Computed values

* AgCuCoSn [R3m, no. 160]: PET-OMat-S (machine-learned potential) enthalpy of formation 0.2 eV/atom
* alpha-Zr: MS2 volume 23 A^3/atom [measured: volume = 23.28 Å³/atom (diffraction)]
* rutile GeO2 [P42/mnm], -1% biaxial strain in the (001) plane: DFT (PBEsol) (remark: without LO-TO splitting) highest Γ-point phonon frequency 836 1/cm [measured: unstrained GeO2 (rutile-type, P42/mnm): highest zone-centre phonon = 873 cm⁻¹ (300 K, micro-Raman spectroscopy)]
* Hf₂TiTaSi₄ [Pmmm, no. 47], at a pressure of 12 GPa: WC density of states within about 0.2 eV of the Fermi energy 0.481 states/eV per atom
* fcc Sb [Fm-3m]: DFT (PBE) volume 28 A^3/atom [measured: volume = 24.49 Å³/atom (diffraction)]
* Mg₃Cd₄HgSe₈ [Pm, no. 6], (010) biaxial strain, ε = +2%: B3LYP calculated Eg (direct) 2.064 eV
* Y₂OTe₂ [P6̄m2, no. 187]: GW (G0W0 from PBE) calculated VBM–CBM gap 1.2 eV
* Mn₃Co₃Sn₂ [Amm2, no. 38], (001) biaxial strain, ε = -1%: DFT-LDA magnetic moment 1.2 μB/atom
* SnSi₅C₆ [P3m1, no. 156]: GFN1-xTB (tight binding) stiffness matrix element C13 82.83 GPa, stiffness matrix element C33 425.6 GPa, stiffness matrix element C44 96.19 GPa, isotropic Poisson ratio (VRH) 0.244, HV (empirical estimate) 18.70 GPa, longitudinal sound velocity vl (polycrystalline) 9.617 km s⁻¹
* Sr₂ZrPbO₆ [P4/mmm, no. 123], with the lattice vectors of Ba₂ZrPbO₆: MACE-MPA-0 (machine-learned potential) bulk modulus B 106 GPa
* Sr₂TiSnO₆ [I4/m, no. 87]: SevenNet-0 (machine-learned potential) volume 13 A^3/atom
* Pt₃P₂Se₂ [I2₁3, no. 199]: MACE-MPA-0 (machine-learned potential) (remark: without LO-TO splitting) highest Γ-point phonon frequency 415 1/cm